Calculated properties

At the HSE06 level, SrAlH3 (space group P21/m) shows a calculated band-gap energy of 1.36 eV.

According to HSE06, orthorhombic NaLiSiN₂ (space group Ima2) has a calculated band-gap energy of 3.61 eV.

At the HSE06 level, Ca2BN2Br (space group R-3m) shows a calculated band-gap energy of 4.15 eV.

At the DD-r2SCANH with spin-orbit coupling level, rhombohedral KRhS₂ (space group R3̄m) shows a calculated band-gap energy of 2.12 eV.

According to HSE06, post-perovskite magnesium metagermanate (space group Cmcm) has a calculated band-gap energy of 4.73 eV. Experiment gives MgGeO3 (Pbca) an optical gap of 5.68 eV (polycrystal, 295 K, diffuse reflectance).

According to HSE06, monoclinic Li₂BeGeO₄ (space group P2₁/c) has a calculated band-gap energy of 6.48 eV.

At the HSE06 level, tetragonal Bi₂ThO₄Se (space group P4/mmm) shows a calculated band-gap energy of 0.74 eV.

At the HSE06 level, monoclinic NaMgI₃ (space group C2/m) shows a calculated band-gap energy of 4.25 eV.